Simulation summary

HSE06@PBE run on tin selenide SnSe2, two-dimensional structure, +1% biaxial strain in its plane finished: valence band maximum below the vacuum level = 6.6 eV
PET-MAD-S 1.6 (machine-learned potential) run on orthorhombic rubidium thallium telluride RbTlTe in Pnma (remark: without LO-TO splitting) finished: highest Γ-point phonon frequency = 117 1/cm
PBE run on TiTaN in Cmmm, +5.4% shear strain between [100] and [001] finished: ⟨d_NN⟩ = 2.070 Å, distance from tantalum to the closest atom in its first coordination shell = 2.091 Å, distance from Ta to its farthest first-shell neighbor = 2.171 Å
PBEsol run on vacancy-ordered double perovskite Cs2SnCl6, -1% biaxial strain in the (001) plane finished: crystallographic density D_x = 3.621 g/cm³, ⟨d_NN⟩ = 2.711 Å, distance from tin to the closest atom in its first coordination shell = 2.448 Å, distance from Sn to its farthest first-shell neighbor = 2.455 Å, out-of-plane strain normal to (001) = 1.030 %
HSE06+SOC run on zinc-blende ZnSe in F-43m finished: calculated minimum direct band gap = 2.127 eV [expt.: band gap 2.7 eV (zincblende, 298 K)]
PBEsol run on tetragonal Cd2ZnS2Se in I-4m2, -0.5% biaxial strain in the (001) plane finished: mean atomic volume = 24 Å³/atom
GFN1-xTB (tight binding) run on rhombohedral Al2PAs in R3m finished: elastic stiffness c44 = 29.45 GPa, Poisson's ratio from the Hill-averaged bulk and shear moduli = 0.290, empirically estimated Vickers hardness = 5.070 GPa, speed of sound (longitudinal, polycrystalline) = 6.057 km s⁻¹, polycrystalline transverse sound velocity = 3.294 km s⁻¹, Θ_D (elastic) = 393.8 K
HSE06 run on CdCl2-type NiCl2, -2% biaxial strain in the (0001) plane finished: net magnetic moment μ = 0.7 μB/atom
PBE0@PBE run on rock-salt SrSe in Fm-3m finished: calculated minimum direct band gap = 4.508 eV [expt.: smallest direct gap 4.47 eV (single crystal, optical spectra)]
MACE-MPA-0 (machine-learned potential) run on orthorhombic manganese gallium aluminum boride Mn4GaAlB4 in Cmmm, -1% biaxial strain in the (010) plane finished: strain energy per atom = 2.189 meV atom⁻¹, average in-plane normal stress (+ tensile, − compressive) = -3.894 GPa
PBE run on orthorhombic nickel molybdenum tungsten silicide Ni2MoWSi8 in C222 finished: crystallographic density D_x = 6.458 g/cm³, ⟨d_NN⟩ = 2.551 Å, lattice parameter a = 8.002 Å, cell length b = 8.996 Å, c = 4.442 Å, average distance from the Ni site to its 14 nearest neighbors = 2.779 Å
PBEsol run on triclinic SrV2P4O14 in P-1, +1.5% uniaxial strain along [010], other dimensions held finished: net magnetic moment μ = 0.2 μB/atom
SevenNet-l3i5 (machine-learned potential) run on triclinic TaSbO5 in P1, P1 order with 67% unlike pairs finished: Θ_D (elastic) = 463.4 K
r2SCAN run on cubic manganese indium carbide Mn3InC in Pm-3m, spins alternating (111) planes (remark: doubtful: it includes the strain energy of another functional's geometry) finished: energy difference ΔE with respect to the ferromagnetically initialised state = 34.03 meV per Mn atom
PBE+D3(BJ) run on rhombohedral BiSbSe3 in R3m, +0.5% biaxial strain in the (0001) plane finished: mean atomic volume = 27 Å³/atom
LDA (VWN) run on hexagonal Co-Ag compound CoAg in P-6m2 finished: N(E) within ~0.2 eV of E_F = 1.315 states/eV per atom, average Fermi velocity = 2.749 10⁵ m/s, spin polarisation near the Fermi level = -76.28 %, maximum spin magnetic moment on a single atom = 1.730 Bohr magnetons